DFT results

According to LDA, Mo5W4Al (P4/mmm) (on the lattice of Ta5W4Al) has a theoretical band-gap energy of 0.00 eV.
At the MGGAC level, Co$_3$Cu$_3$C$_2$ (R32) shows a theoretical band-gap energy of 0.00 eV.
At the r2SCAN level, Pd$_2$Pt$_2$Al (I4/mmm) shows a theoretical band-gap energy of 0.00 eV.
At the r2SCAN level, Nb$_5$CuAl$_4$ (P4/mmm) (under biaxial strain of +0.8% in the (110) plane) shows a theoretical band-gap energy of 0.00 eV.
At the PBEsol+DMFT level, PtMn$_7$ (P$\bar{6}$m2) (lattice fixed to that of PtNi$_7$) shows a theoretical band-gap energy of 0.00 eV.
At the vdW-DF2 level, CSe$_2$ (Pa$\bar{3}$) (3 GPa) shows a theoretical band-gap energy of 1.93 eV.
At the HSE06 level, Bi3SbTe3 (P21/m) shows a theoretical band-gap energy of 0.78 eV.
According to SOGGA, Ti$_3$Pd$_{13}$ (P$\bar{6}$m2) has a theoretical band-gap energy of 0.00 eV.
At the r2SCAN level, alpha-Sn (Fd$\bar{3}$m) (shear strain of +3% between the [001] and [110] directions) shows a theoretical band-gap energy of 0.00 eV. Experiment gives unstrained Sn (Fd-3m) a band gap of 0 eV (at an unstated temperature).
At the PBEsol+DMFT level, Co5Si3 (Cmmm) shows a theoretical band-gap energy of 0.00 eV.
At the HSE06 level, Ag$_2$AlGaO$_4$ (R$\bar{3}$m) shows a theoretical band-gap energy of 2.40 eV.
At the HSE06 level, LuSiO (R-3m) shows a theoretical band-gap energy of 1.28 eV.
According to r2SCAN, MnCo$_2$Ge (Fm$\bar{3}$m) (under biaxial strain of -0.8% in the (001) plane) has a theoretical band-gap energy of 0.00 eV. When unstrained MnCo2Ge (L21 Heusler, Fm-3m) is measured, the band gap is 0 eV (metallic, no gap).
At the TASK level, B2 RuAl (Pm-3m) shows a theoretical band-gap energy of 0.00 eV. Experimentally, it has a band gap of 0 eV (metallic, no gap).
According to SOGGA, MnFe$_2$MgN (P4/mmm) (under biaxial strain of +1% in the (001) plane) has a theoretical band-gap energy of 0.00 eV.
According to HSE06, WAs (Cmcm) ((001) plane strained biaxially by +3%, remaining dimensions unchanged) has a theoretical band-gap energy of 0.00 eV.
According to GW (G₀W₀@PBE), Sr4Te3S (Pm-3m) (+2% uniaxial strain along [001]) has a theoretical band-gap energy of 2.88 eV.
At the DD-PBE0 level, zircon-type LuVO4 (I41/amd) shows a theoretical band-gap energy of 5.10 eV. Experimentally, it has an optical gap of 3.76 eV (at an unstated temperature, by optical absorption, on a single crystal).
At the PBEsol level, IrCoPbO$_6$ (P312) shows a theoretical band-gap energy of 0.00 eV.
According to HSE06, WOF4 (C2/c) (on the lattice of ReOF4) has a theoretical band-gap energy of 6.20 eV.
At the HSE03 level, NbS2 (P-6m2) (at 4 GPa) shows a theoretical band-gap energy of 0.00 eV. As measured, NbS2 (phase not stated) at ambient pressure has a band gap of 0 eV (a metal, no gap).
According to HSE06, KNaBeGeCl$_6$ (R3) (under biaxial strain of -2% in the (0001) plane) has a theoretical band-gap energy of 5.35 eV.
According to HSE06+D3(BJ), LiO$_2$Br (P4$_2$/ncm) (lattice fixed to that of LiO$_2$Cl) has a theoretical band-gap energy of 2.75 eV.
At the GW (G₀W₀@r2SCAN) level, SrAg$_2$Te$_2$ (I4/mmm) shows a theoretical band-gap energy of 1.31 eV.
At the mBEEF level, Sc$_5$HfN$_5$ (C2/m) shows a theoretical band-gap energy of 0.00 eV.
According to optB88-vdW, AgSbSe (Pnma) (ε_[001] = +0.8%, uniaxial) has a theoretical band-gap energy of 0.00 eV.
According to HSE06, a sheet of GeGa2Se4 has a theoretical band-gap energy of 0.00 eV.
According to r2SCAN, Ta2Co2AlAs (Ama2) has a theoretical band-gap energy of 0.93 eV.
According to HISS, Au$_8$Li (I4/mmm) has a theoretical band-gap energy of 0.00 eV.
At the HSE06 level, RbAgF$_6$ (R$\bar{3}$) (remark: doubtful: two programs disagree under PBEsol) shows a theoretical band-gap energy of 3.77 eV.
At the HSE06 level, Ba3NiO4 (R-3c) (+1% uniaxial strain along [0001]) shows a theoretical band-gap energy of 3.49 eV.
At the PBEsol level, Mg$_2$PtPd$_3$ (Cmmm) shows a theoretical band-gap energy of 0.00 eV.